| Crystal | Symmetry | Case | Theory | Refractive index at λ = 589 nm from the Bethe–Salpeter equation | experiment |
|---|---|---|---|---|---|
| Na3Li5Te4 | P-43m, cubic | - | HSE06+BSE | 2.527 | - |
| Lu2O3 | Pnma, orthorhombic | - | HSE06+BSE | 2.131 | Lu2O3 (C, Ia-3): refractive index = 1.927 (at 589 nm) |
| K2AlH5 | P4/mmm, tetragonal | - | HSE06+BSE | 1.943 | - |
| Ge2N2O | Cmc21 | - | HSE06+BSE | 2.081 | Ge2N2O (phase not stated): refractive index = 1.8 (film, GeO2 layer nitrided by long ammonia anneal) |
| CN | Pnnm | +0.8% biaxial strain in the (010) plane | HSE06+BSE | 2.286 | CN (Pbca): refractive index = 1.462 (film, at 670 nm, 100 K, two-laser interferometry) |
| BeSe | P4/nmm, tetragonal | [100] axis strained uniaxially by -0.5% | HSE06+BSE | 2.518 | - |
| L-Mg2NF | - | P = 10 GPa | HSE06+BSE | 1.954 | - |
| MgZnSe2 | P-4m2, tetragonal | - | HSE06+BSE | 2.735 | - |
| Pb2ZrTiO6 | Cm, monoclinic | (010) plane strained biaxially by -1.5% | HSE06+BSE | 2.612 | PbZr0.5Ti0.5O3 (alloy, P4mm): refractive index = 2.54 (film, ellipsometry at 633 nm) |
| Mg2AlTaO6 | Fm-3m, cubic | - | G0W0+BSE | 2.128 | - |
| ScN | P42/mnm | - | HSE06+BSE | 2.592 | ScN (Fm-3m): refractive index = 2.46 |
| wurtzite AlN | P63mc | -1.6% biaxial strain in the (11-20) plane | HSE06+BSE | 2.197 | unstrained AlN (wurtzite, P63mc): refractive index = 2.2 (300 K) |
| RbLiBr2 | P4/nmm | - | HSE06+BSE | 1.863 | - |
| GaAl3N4 | P3m1, trigonal | [0001] axis strained uniaxially by -0.75% | HSE06+BSE | 2.225 | - |
| Ca4S3Se | Pm-3m, cubic | - | HSE06+BSE | 2.425 | - |
| Ba2MgSe2I2 | I4/mmm | - | HSE06+BSE | 2.454 | - |
| wurtzite GaN | P63mc, hexagonal | [11-20] axis strained uniaxially by -1.2% | G0W0+BSE | 2.489 | unstrained GaN (wurtzite, P63mc): refractive index = 2.3 (300 K) |
| BeZnTe2 | R3m, rhombohedral | - | HSE06+BSE | 3.168 | - |
| Li2Al2Se3Te | C2, monoclinic | - | HSE06+BSE | 2.558 | - |
| Mg2SiO4 | P-3m1 | +2.4% uniaxial strain along [1-100], other dimensions held | HSE06+BSE | 1.753 | unstrained Mg2SiO4 (forsterite): refractive index = 1.67 (at 589 nm, single value for birefringent crystal) |
| K2CdSnO4 | I-4 | - | G0W0+BSE | 1.922 | - |
| BAs | R-3m, rhombohedral | at the lattice parameters of BP | HSE06+BSE | 3.353 | unstrained BAs (F-43m): refractive index = 3.02 (single crystal, at 778 nm, Brewster angle) |
| B1 MgSe | - | [001] axis strained uniaxially by +2.4% | HSE06+BSE | 2.800 | unstrained MgSe (rock salt, Fm-3m): refractive index = 2.44 (at 589 nm) |
| GaAlN2 | R-3m, rhombohedral | P = 3 GPa | HSE06+BSE | 2.428 | - |